First-principles data

In experiments on unstrained VPO5 (P42/mbc), a = 9.055, c = 8.608 Å (powder X-ray diffraction).
Task: estimate the r2SCAN meta-GGA result for δ-vanadyl phosphate (+1% uniaxial strain along [001]).
Answer: lattice constant a 9.052 Å, lattice constant c 8.735 Å, density 3.005 g/cm³, mean distance to the nearest neighbour 1.539 Å, shortest distance from V to its first shell of neighbours 1.561 Å and longest distance from V to its first shell of neighbours 1.561 Å

Experiment gives AgGaSe2 (chalcopyrite, I-42d) a density of 5.84 g/cm³ (X-ray).
Task: estimate the r2SCAN meta-GGA result for silver gallium selenide (AgGaSe2) (space group No. 43).
Answer: lattice constant a 8.499 Å, lattice constant b 8.500 Å, lattice constant c 11.01 Å, density 5.604 g/cm³ and mean distance to the nearest neighbour 2.479 Å

Task: estimate the r2SCAN meta-GGA result for Ni3Cu2Ga (space group No. 65).
Answer: lattice constant a 3.684 Å, lattice constant b 10.93 Å, lattice constant c 3.338 Å, density 9.219 g/cm³, mean distance to the nearest neighbour 2.460 Å and shortest distance from Ga to its first shell of neighbours 2.463 Å

Task: estimate the r2SCAN meta-GGA result for KFeO6I (space group No. 149) (at 5 GPa).
Answer: lattice constant a 4.972 Å, lattice constant c 5.611 Å, density 4.394 g/cm³, mean distance to the nearest neighbour 1.951 Å and mean distance from the K site to its 6 nearest neighbours 2.592 Å

Experimentally, Y2BiO2 (ThCr2Si2 type, I4/mmm) at ambient pressure has a = 3.872, c = 13.261 Å (polycrystal, nominal O content x = 1.5, excess interstitial O, powder XRD Rietveld).
Task: estimate the r2SCAN meta-GGA result for Y2BiO2 (space group I4/mmm) (at 5 GPa).
Answer: lattice constant a 3.808 Å, lattice constant c 13.12 Å, density 7.308 g/cm³, mean distance to the nearest neighbour 2.454 Å, shortest distance from O to its first shell of neighbours 2.201 Å and longest distance from O to its first shell of neighbours 2.201 Å

Q: What does HSE06 hybrid DFT give for ZrSeTe (space group No. 24) (+0.5% uniaxial strain along [010])?
A: The lattice constant a is 6.362 Å, the lattice constant b is 6.478 Å, the lattice constant c is 11.32 Å, the density is 4.238 g/cm³, the mean distance to the nearest neighbour is 2.603 Å and the shortest distance from Se to its first shell of neighbours is 2.530 Å.

Q: What does r2SCAN+rVV10 give for PbSnSSe (space group Pmm2)?
A: The lattice constant a is 4.190 Å, the lattice constant b is 4.236 Å, the lattice constant c is 11.75 Å, the density is 6.960 g/cm³ and the mean distance to the nearest neighbour is 2.698 Å.

Q: What does r2SCAN meta-GGA give for In4Cd3 (space group No. 166) (remark: doubtful: the k-mesh, or the interpolation on it, may be too coarse)?
A: The lattice constant a is 5.047 Å, the lattice constant c is 24.07 Å, the shortest distance from Cd to its first shell of neighbours is 3.060 Å and the longest distance from Cd to its first shell of neighbours is 3.841 Å.

Task: estimate the r2SCAN meta-GGA result for AuAgIn2 (space group No. 156) (at 4 GPa).
Answer: lattice constant a 3.121 Å, lattice constant c 9.532 Å, density 11.04 g/cm³, mean distance to the nearest neighbour 2.878 Å, shortest distance from In to its first shell of neighbours 2.900 Å and longest distance from In to its first shell of neighbours 3.282 Å

Task: estimate the r2SCAN meta-GGA result for Ta2Sn (space group I4/mmm).
Answer: lattice constant a 3.543 Å, lattice constant c 9.064 Å, density 14.03 g/cm³ and mean distance to the nearest neighbour 2.896 Å

When C16H8N2 (P-1) is measured, a = 3.798, b = 8.391, c = 9.099 Å (103 K, X-ray diffraction, on the paper's own axes).
Task: estimate the r2SCAN+D3(BJ) result for C16H8N2 (space group No. 2) (at 1 GPa).
Answer: lattice constant a 3.640 Å, lattice constant b 8.118 Å, lattice constant c 8.880 Å, density 1.542 g/cm³, mean distance to the nearest neighbour 1.169 Å and shortest distance from H to its first shell of neighbours 1.080 Å

Experiment gives ZrTe (Pnma) a = 7.391, b = 3.772, c = 6.943 Å (293 K, diffraction, on the paper's own axes).
Task: estimate the r2SCAN meta-GGA result for MnP-type zirconium monotelluride (at 1 GPa).
Answer: lattice constant a 7.417 Å, lattice constant b 3.793 Å, lattice constant c 6.972 Å, density 7.410 g/cm³, mean distance to the nearest neighbour 2.878 Å and shortest distance from Te to its first shell of neighbours 2.878 Å

Task: estimate the DFT (PBEsol) result for Co3Ge2S2 (space group R-3m).
Answer: lattice constant a 5.107 Å, lattice constant c 12.30 Å, density 6.923 g/cm³, mean distance to the nearest neighbour 2.244 Å, shortest distance from Co to its first shell of neighbours 2.125 Å and longest distance from Co to its first shell of neighbours 2.125 Å

Task: estimate the r2SCAN meta-GGA result for InGa6N4As3 (space group No. 160) (+0.5% biaxial strain in the (0001) plane).
Answer: lattice constant a 3.600 Å, lattice constant c 62.28 Å, density 5.801 g/cm³, mean distance to the nearest neighbour 2.072 Å, shortest distance from As to its first shell of neighbours 2.332 Å and longest distance from As to its first shell of neighbours 2.625 Å

Q: What does r2SCAN meta-GGA give for PtNi4 (space group No. 71)?
A: The lattice constant a is 2.599 Å, the lattice constant b is 3.507 Å, the lattice constant c is 12.79 Å, the density is 12.25 g/cm³ and the mean distance to the nearest neighbour is 2.448 Å.

Task: estimate the r2SCAN+D3(BJ) result for CI3F (space group Pnma).
Answer: lattice constant a 8.854 Å, lattice constant b 10.55 Å, lattice constant c 6.849 Å, density 4.273 g/cm³, mean distance to the nearest neighbour 1.843 Å and shortest distance from C to its first shell of neighbours 1.348 Å

Task: estimate the r2SCAN meta-GGA result for In8P3Sb5 (space group No. 21).
Answer: lattice constant a 3.202 Å, lattice constant b 7.864 Å, lattice constant c 31.78 Å, density 6.724 g/cm³ and mean distance to the nearest neighbour 2.878 Å

As measured, C20H12N4S4 (C2/c) has a = 11.796, b = 8.562, c = 18.814 Å (single crystal, 293 K, single-crystal X-ray diffraction, on the paper's own axes).
Q: What does r2SCAN+D3(BJ) give for C20H12N4S4 (space group No. 15) (at 1 GPa) (remark: doubtful: two programs disagree under rVV10)?
A: The lattice constant a is 11.10 Å and the lattice constant c is 17.79 Å.

Q: What does DFT (PBEsol) give for Pt5PbGe (space group P4/mmm)?
A: The lattice constant a is 4.020 Å, the lattice constant c is 7.198 Å, the density is 17.92 g/cm³ and the mean distance to the nearest neighbour is 2.600 Å.

Experiment gives C16H10HgN4O2 (P-1) a = 4.555, b = 7.537, c = 10.635 Å (single crystal, 85 K, single-crystal X-ray diffraction, on the paper's own axes).
Q: What does r2SCAN+D3(BJ) give for C16H10HgN4O2 (space group No. 2) (at 1 GPa)?
A: The lattice constant a is 4.542 Å, the lattice constant b is 7.068 Å, the lattice constant c is 10.71 Å, the density is 2.560 g/cm³, the mean distance to the nearest neighbour is 1.196 Å and the shortest distance from Hg to its first shell of neighbours is 2.048 Å.

Q: What does HSE06+D3 give for carbon dioxide (CO2) (space group No. 62) (started as Pnma) (remark: doubtful: two programs disagree under rVV10)?
A: The lattice constant a is 9.184 Å.

Task: estimate the r2SCAN meta-GGA result for PtNi7 (space group No. 187).
Answer: lattice constant a 5.018 Å, lattice constant c 4.137 Å, density 11.15 g/cm³, mean distance to the nearest neighbour 2.481 Å, shortest distance from Pt to its first shell of neighbours 2.509 Å and longest distance from Pt to its first shell of neighbours 2.545 Å

Q: What does r2SCAN meta-GGA give for Ir3NiGe4 (space group Pm)?
A: The lattice constant a is 5.496 Å, the lattice constant b is 3.536 Å, the lattice constant c is 6.231 Å, the density is 12.70 g/cm³, the mean distance to the nearest neighbour is 2.445 Å and the β of the conventional cell is 90.11 °.

As measured, GaTe (GaS type, P63/mmc) at ambient pressure has a = 4.06, c = 16.96 Å. As measured, GaTe (monoclinic, C2/m) at ambient pressure has a density of 5.44 g/cm³.
Task: estimate the r2SCAN+D3(BJ) result for hexagonal GaTe (space group P63/mmc) (at 4 GPa).
Answer: lattice constant a 3.963 Å, lattice constant c 16.03 Å, density 6.013 g/cm³, mean distance to the nearest neighbour 2.498 Å, shortest distance from Te to its first shell of neighbours 2.618 Å and longest distance from Te to its first shell of neighbours 2.618 Å